Task: estimate the r2SCAN result for zinc orthoborate(110) [P-1, triclinic].
Answer: γ_surf 0.51 J/m²

Q: What does r2SCAN give for Co8 Cu6 Ni1 [P-3m1, trigonal]?
A: The formation enthalpy is 0.03 eV per atom.

Task: estimate the r2SCAN+rVV10 result for Rb6Sn2O3Br4 [P-3m1].
Answer: shear modulus μ 15 GPa and E 37 GPa

Task: estimate the r2SCAN result for Ag1 As3 O12 Pb1 Zn2(31-1) [C2/c, monoclinic] (remark: may be polar).
Answer: γ_surf 0.59 J/m²

Task: estimate the HSE06 result for silica [C2, monoclinic].
Answer: calculated lowest direct bandgap 7.63 eV
Experiment gives SiO2 (P42/mnm) an optical gap of 8.75 eV (single crystal, 290 K, optical absorption threshold).

Task: estimate the r2SCAN result for Ca9 K2 Ni6 P24 Ru18 [Cmm2, orthorhombic].
Answer: volume per atom 17.0 Å³ per atom

Task: estimate the r2SCAN result for Ge1 Hf1 Zn1 [I4/mmm, tetragonal].
Answer: volumetric mass density 10.35 g/cc, energy relative to competing phases 0 meV atom⁻¹, atomization energy per atom 4.37 eV per atom and DOS at the Fermi level 0.33 per eV per atom

Task: estimate the PET-MAD result for B1 Ce1 Rh3(100) [Pm-3m, cubic].
Answer: MLIP molecular adsorption energy of N2 (MLIP-relaxed structures) -1.03 eV

Q: What does PET-MAD, on structures that it relaxed and DFT didn't give for the (131) surface of YNiGe2 [Cmcm] (remark: on (131), next to Ni and Y)?
A: The dissociative adsorption energy of H2 with fragments on neighboring sites, relaxed and evaluated with a machine-learned potential is -0.52 eV.

Q: What does r2SCAN give for Ga4 O7 Sn1 [Pmn2_1, orthorhombic]?
A: The magnetization M is 0.00 μ_B/atom.

Q: What does r2SCAN+rVV10 give for Au1 Ba1 C6 [R-3m, rhombohedral]?
A: The elongation of the Wulff shape is 1, the Wulff shape flatness is 9.65, the relative area of the most exposed facet family in the Wulff construction is 83 %, the weighted surface energy γ̄ (Wulff shape) is 0.57 J/m² and the Wadell sphericity of the Wulff polyhedron is 0.45.

Q: What does r2SCAN+rVV10 give for SbTe2F6 [P-1]?
A: The shear modulus μ is 7 GPa and the E is 18 GPa.

Q: What does r2SCAN give for ThAu2InAl [P4/nmm]?
A: The volumetric mass density is 11.81 g/cc, the energy relative to competing phases is -10 meV atom⁻¹, the atomization energy per atom is 4.45 eV per atom and the DOS at the Fermi level is 0.37 per eV per atom.

Q: What does HSE06 give for Hf1 O4 Sr2 [Pbca, orthorhombic]?
A: The calculated lowest direct bandgap is 5.74 eV.

Task: estimate the r2SCAN result for dicalcium aluminate [Pmna, orthorhombic].
Answer: magnetization M 0.00 μ_B/atom

Q: What does r2SCAN give for the (312) surface of Cr2Si [I4/mcm]?
A: The γ_surf is 1.74 J/m².

Q: What does r2SCAN+rVV10 give for Ag2 S1 Sn1 Te2(100) [Cmc2_1, orthorhombic]?
A: The semilocal EA is 4.90 eV and the ionization potential (semilocal DFT) is 5.06 eV.

Task: estimate the r2SCAN result for B1 Fe3 Ga1 [C2/m, monoclinic].
Answer: formation enthalpy -0.11 eV per atom

Task: estimate the r2SCAN+rVV10 result for ThPS [P4/nmm].
Answer: bulk modulus 108 GPa

Q: What does r2SCAN give for a neutral vacancy on the N sublattice in Be3 N3 Nb1 [P-6m2, hexagonal]?
A: The net moment change per monovacancy (ΔM_vac) is 1 Bohr magnetons.

Q: What does r2SCAN+rVV10 give for LiGdAg15In15Se16S16 [P2] (remark: the magnetic order is undecided)?
A: The magnetization M is 0.11 μ_B/atom.

Q: What does r2SCAN give for Be17 Ta2(01-11) [R-3m, rhombohedral]?
A: The γ_surf is 2.74 J/m².

Q: What does HSE06 give for As1 In15 Ir1 O64 V15 [P1, triclinic]?
A: The calculated band gap including spin-orbit coupling is 1.68 eV.

Q: What does r2SCANh give for As1 In4 P3 [I-42m, tetragonal]?
A: The calculated VBM–CBM gap is 1.27 eV.